{"compound": "PtMnBaO6", "space_group": "P312", "system": "neutral barium vacancy defect, 54-atom simulation cell, with respect to the elemental phases", "method": "PBEsol", "formation enthalpy [eV]": 8.93}
{"compound": "W2MoN3", "space_group": "P-6m2", "system": "(11-20) surface, 7.1 Å film", "method": "r2SCAN+rVV10", "work function φ [eV]": 4.60}
{"compound": "Sn2HgBi2", "space_group": "P4/mbm", "method": "vdW-DF-cx", "calculated energy gap [eV]": 0.00}
{"compound": "Sn2Ag3Ni3", "space_group": "Pmm2", "system": "neutral nickel vacancy defect (site 1 of 2), calculated in a cell of 32 atoms", "method": "r2SCAN", "average nearest-neighbor outward relaxation at the defect site [Å]": 0.019, "maximum host-atom displacement Δr_max [Å]": 0.207}
{"compound": "Y4RuIr2", "space_group": "R-3m", "system": "(10-11) surface, 8.1 Å film", "method": "r2SCAN", "near-Fermi-level density of states (DOS, window half-width ≈ 0.2 eV) [states/eV per atom]": 0.573}
{"compound": "Ni3CoGe2Si2", "space_group": "Amm2", "method": "N12", "near-Fermi-level density of states (DOS, window half-width ≈ 0.4 eV) [states/eV per atom]": 0.269}
{"compound": "Ni2SiO4 spinel", "system": "iridium dopant on a silicon site, 1 out of 4", "method": "r2SCAN+rVV10", "substitution energy E_sub [eV]": 9.02}
{"compound": "InAu2Sr", "space_group": "P63/mmc", "system": "neutral indium on the gold site, 32-atom simulation cell, with respect to the elemental phases", "method": "PET-OMAD-S (machine-learned potential)", "formation enthalpy [eV]": 0.44}
{"compound": "PdPt", "space_group": "P-6m2", "system": "(11-20) surface, 9.5 Å thick", "method": "HSE12", "remark": "doubtful: it includes the strain energy of another functional's geometry", "surface energy γ [J/m^2]": 1.72}
{"compound": "Sc2CsF7", "space_group": "Cmmm", "system": "neutral fluorine vacancy defect (site 2 of 3), 30-atom simulation cell, with respect to the elemental phases", "method": "HSE06", "remark": "doubtful: it includes the strain energy of another functional's geometry", "formation enthalpy [eV]": 6.80}
{"compound": "Y3SbO7", "space_group": "Cmcm", "system": "As substituting for Sb, 1 in 4", "method": "HSE06", "calculated largest energy gap near the Fermi level [eV]": 4.913, "calculated energy gap between occupied and unoccupied states [eV]": 4.913}
{"compound": "Al7Ga2W2", "space_group": "C2/m", "system": "(010) surface, 12.2 Å thick", "method": "HSE06", "work function φ [eV]": 3.96}
{"compound": "Bi2S2Se", "space_group": "Immm", "system": "(010) surface, 5.5 Å thick", "method": "PET-MAD-S 1.6+D3(BJ) (machine-learned potential)", "surface energy γ [J/m^2]": 0.25}
{"compound": "CrMo8W2", "space_group": "C2/m", "system": "(100) surface, 15.3 Å thick", "method": "PBEsol", "near-Fermi-level density of states (DOS, window half-width ≈ 0.2 eV) [states/eV per atom]": 0.784}
{"compound": "Fe3Ge", "space_group": "Pm-3m", "method": "LDA", "near-Fermi-level density of states (DOS, window half-width ≈ 0.4 eV) [states/eV per atom]": 1.114, "spin polarization near the Fermi level [%]": -50.62, "maximum local spin moment [Bohr magnetons]": 2.007, "expt.": "ordered moment = 2.2 μB (for Fe, magnetization and Mossbauer spectroscopy)"}
{"compound": "Zn4STe3", "space_group": "P1", "system": "neutral tellurium vacancy defect (site 2 of 3), calculated in a cell of 32 atoms", "method": "PBEsol+D3(BJ)", "calculated largest energy gap near the Fermi level [eV]": 1.173, "calculated energy gap between occupied and unoccupied states [eV]": 1.173}
{"compound": "AlIn2PAs2", "space_group": "P3m1", "system": "antimony dopant on an arsenic site (site 3 of 4), 1 out of 16", "method": "PBEsol+D3(BJ)", "calculated energy gap between occupied and unoccupied states [eV]": 0.142}
{"compound": "Sc4AsS3", "space_group": "I4/mmm", "method": "PBEsol", "minimum optical phonon frequency ω_min at the Γ point (imaginary modes negative) [cm^-1]": 111.3}
{"compound": "Zr2Pd9Al", "space_group": "P4/mmm", "system": "Ta substituting for Zr, 1 in 4", "method": "PBEsol", "substitution energy E_sub [eV]": 1.18}
{"compound": "HfZr2SnS8", "space_group": "P3m1", "system": "Br substituting for S (site 1 of 8), 1 in 24", "method": "MACE-MPA-0+D3(BJ) (machine-learned potential)", "substitution energy E_sub [eV]": -0.06}
{"compound": "SnTiS3Se", "space_group": "Cm", "system": "atomically thin sheet, 1-layer", "method": "r2SCAN", "remark": "doubtful: the gap is so narrow that the bands may be crossed or inverted", "calculated energy gap [eV]": 0.10}
{"compound": "Ru4OsCrV6", "space_group": "Immm", "method": "HSE06", "calculated energy gap [eV]": 0.00}
{"compound": "Co3Ni", "space_group": "Pmmn", "system": "(001) surface, 12.8 Å film", "method": "r2SCAN+rVV10", "work function φ [eV]": 4.88}
{"compound": "Ga5Co4Fe", "space_group": "P4/mmm", "system": "(110) surface, 8.0 Å thick", "method": "PBEsol+DMFT", "maximum PM-phase persistent d-shell moment [Bohr magnetons]": 1.984, "max. instantaneous d moment [Bohr magnetons]": 2.386}